Calculated properties

hexagonal close-packed Nb by EAM (force field) => total energy with respect to the face-centered cubic phase 0.00 meV per atom
ZrGeSi4N8 (space group R3m) by PET-MAD-S 1.6 (machine-learned potential) => G_VRH 180.7 GPa, Young's modulus E in the Hill approximation 438.3 GPa, stiffness matrix element C11 520.2 GPa, stiffness matrix element C12 141.2 GPa, stiffness matrix element C13 112.4 GPa, stiffness matrix element C33 518.3 GPa
Ta₅MoN₆ (space group P-31m, #162) by DFT-PBE => lattice parameter a 5.043 Å, c-axis length 5.874 Å, volumetric mass density 13.92 g cm⁻³, mean nearest-neighbor separation 2.229 Å
Ti₂Te₃ (space group P-31c, #163), +1.6% uniaxial strain along [0001], other dimensions held by PET-OMat-S (machine-learned potential) => strain energy per atom 1.320 meV per atom, uniaxial stress (tension positive) 1.081 GPa
W3MoSSe7 (space group P3m1) by DFT (LDA) => hole eff. mass (directional harmonic avg.) 0.984 m0
W₂MnB₂ (space group P4/mbm, #127) by DFT-PBEsol => lattice parameter a 5.743 Å, c-axis length 3.156 Å, volumetric mass density 14.17 g cm⁻³, mean nearest-neighbor separation 2.131 Å; vs measured: a = 5.786, c = 3.16 Å (diffraction)
TiTeO₄ (space group Cmmm, #65), on the lattice of HfTeO4 by DFT-PBE => computed lowest direct bandgap 1.104 eV
Ti3S5Te, sheet by DFT-PBE (remark: doubtful) => density of states within about 0.2 eV of the Fermi energy 0.206 states/eV per atom
TaVO5 (space group P2/m), at 10 GPa by DFT-PBEsol => atomic volume 11.4 A^3/atom; vs measured: TaVO5 (Pnma) at ambient pressure: volume = 16.19 Å³/atom (diffraction)
Ag3CuCl2Br2 (space group R-3m) by DFT (LDA) => lowest zone-center optical phonon frequency (negative if imaginary) 39.91 1/cm
BaSrTi₂O₆ (space group I4mm, #107) by MACE-MPA-0 (machine-learned potential) => atomic volume 12.9 A^3/atom
Sn3Ge2Pb (space group P3m1) by PET-OMat-S (machine-learned potential) => stiffness matrix element C44 16.50 GPa, ν_VRH 0.305, isotropic aggregate VP 3.150 km s⁻¹, speed of sound (shear waves, polycrystal) 1.668 km s⁻¹, elastic Debye temperature θD 172.0 K